{"formula": "hexagonal perovskite rubidium nickel trichloride", "case": "uniaxial strain ∥ [0001]: +1%", "xc": "r2SCAN", "average strain perpendicular to the loading direction [%]": -0.155}
{"formula": "TiSnSi2O8", "sg": "C2", "xc": "r2SCAN", "remark": "doubtful: the cells may differ in a second way, such as a distortion that only some of them made, so their differences needn't come from the stated change", "hole eff. mass (directional harmonic avg.) [m_0]": 3.921}
{"formula": "monoclinic barium bismuth oxide Ba2Bi2O5", "sg": "P2_1/c", "case": "(001)-plane biaxial strain: +1.2%", "xc": "BLYP", "calculated band gap [eV]": 1.94}
{"formula": "rhombohedral zirconium tantalum carbide ZrTaC2", "sg": "R-3m", "xc": "r2SCAN", "lattice parameter along the a axis [angstrom]": 3.232, "c-axis length [angstrom]": 15.93, "ρ [g/cm3]": 10.24, "mean nearest-neighbour (NN) spacing [angstrom]": 2.269}
{"formula": "α-quartz silicon(IV) oxide", "case": "P = 3 GPa", "xc": "GW (G₀W₀@PBE)", "calculated min. direct gap [eV]": 9.467, "experiment": "SiO2 (P42/mnm) at ambient pressure: optical gap = 8.75 eV (single crystal, 290 K, optical absorption threshold)"}
{"formula": "Al5BSb6", "sg": "P3m1", "xc": "MACE-MPA-0 (machine-learned potential)", "atomic volume [Å³ per atom]": 28.0}
{"formula": "rhombohedral hafnium zirconium carbide Hf2Zr3C5", "sg": "R-3m", "xc": "r2SCAN", "density of states N(E) averaged over approximately EF ± 0.2 eV [states/eV per atom]": 0.127}
{"formula": "orthorhombic strontium calcium fluoride Sr2CaF6", "sg": "Immm", "case": "(001)-plane biaxial strain: +2.4%", "xc": "PBEsol", "longest F bond length in the first coordination shell [angstrom]": 3.080, "(001) out-of-plane strain [%]": -1.975}
{"formula": "monoclinic indium gallium aluminum phosphide InGa2AlP4", "sg": "Pm", "case": "uniaxial strain ∥ [001]: -2%", "xc": "MACE-MPA-0 (machine-learned potential)", "atomic volume [Å³ per atom]": 22.1}
{"formula": "tetragonal intermetallic Zr3Ga2", "sg": "P4/mbm", "case": "(001)-plane biaxial strain: +1.5%", "xc": "PBEsol", "remark": "doubtful", "energy relative to the unstrained structure [meV per atom]": 2.423}
{"formula": "trigonal Al2Ga4NAs5", "sg": "P3m1", "xc": "PBE+D3(BJ)", "calculated band gap [eV]": 0.00}
{"formula": "AgCu2Al", "sg": "Imm2", "case": "-0.8% uniaxial strain along [001]", "xc": "PBEsol", "lattice parameter along the a axis [angstrom]": 3.721, "b [angstrom]": 3.758, "c-axis length [angstrom]": 23.00, "ρ [g/cm3]": 8.113, "mean nearest-neighbour (NN) spacing [angstrom]": 2.612, "minimum first-shell coordination distance d_min of Ag [angstrom]": 2.644}
{"formula": "tetragonal V2ZnO4", "case": "uniaxial strain ∥ [110]: +1.2%", "xc": "PET-OMat-S (machine-learned potential)", "atomic volume [Å³ per atom]": 11.3, "experiment": "unstrained V2ZnO4 (Fd-3m): volume = 10.62 Å³/atom (diffraction)"}
{"formula": "arsenopyrite iron arsenide sulfide", "case": "[100]–[010] shear strain: +2.25%", "xc": "PBEsol", "remark": "doubtful", "average electron effective mass [m_0]": 2.82}
{"formula": "rhombohedral GaBP2", "sg": "R3m", "xc": "PBE", "remark": "without LO-TO splitting", "highest Γ-point phonon frequency [cm⁻¹]": 711}
{"formula": "α-calcium difluoride", "xc": "SevenNet-0 (machine-learned potential)", "atomic volume [Å³ per atom]": 14.0, "experiment": "volume = 13.59 Å³/atom (diffraction)"}
{"formula": "NiAs-type chromium(II) telluride", "sg": "P6_3/mmc", "case": "(11-20)-plane biaxial strain: +1.2%", "xc": "PBEsol", "total magnetic moment per atom [Bohr magnetons per atom]": 1.75, "experiment": "unstrained CrTe (B8_1 (NiAs type), P63/mmc): saturation moment per atom = 1.23 μB (given as 2S)"}
{"formula": "LiScN2O7", "sg": "C2", "xc": "SevenNet-0 (machine-learned potential)", "remark": "without LO-TO splitting", "highest Γ-point phonon frequency [cm⁻¹]": 1127}
{"formula": "trigonal copper indium gallium oxide Cu2InGaO4", "sg": "P-3m1", "case": "(0001)-plane biaxial strain: -2.4%", "xc": "MACE-MPA-0+D3(BJ) (machine-learned potential)", "atomic volume [Å³ per atom]": 12.2}
{"formula": "monoclinic tantalum niobium carbide TaNb3C4", "sg": "C2/m", "case": "P = 4.5 GPa", "xc": "PBEsol", "atomic volume [Å³ per atom]": 10.8}
{"formula": "tetragonal intermetallic Cd7Al", "sg": "P4/mmm", "xc": "PBEsol", "lowest zone-centre optic mode frequency (negative when imaginary) [cm⁻¹]": 36.49}
{"formula": "hexagonal chromium monoantimonide", "sg": "P6_3/mmc", "case": "same cell size and shape as TiSb", "xc": "r2SCAN+rVV10", "density of states N(E) averaged over approximately EF ± 0.2 eV [states/eV per atom]": 0.467, "near-EF spin polarization [%]": 69.20, "maximum spin magnetic moment on a single atom [Bohr magnetons]": 3.392, "experiment": "unstrained CrSb (P63/mmc): ordered moment = 2.7 μB (for Cr, 298 K, neutron diffraction)"}
{"formula": "tetragonal Mg2TeS", "sg": "P-4m2", "xc": "PBE", "formation energy [eV per atom]": -1.10}
{"formula": "rhombohedral intermetallic CoCuAl4", "sg": "R-3m", "xc": "EAM (force field)", "atomic volume [Å³ per atom]": 16.9}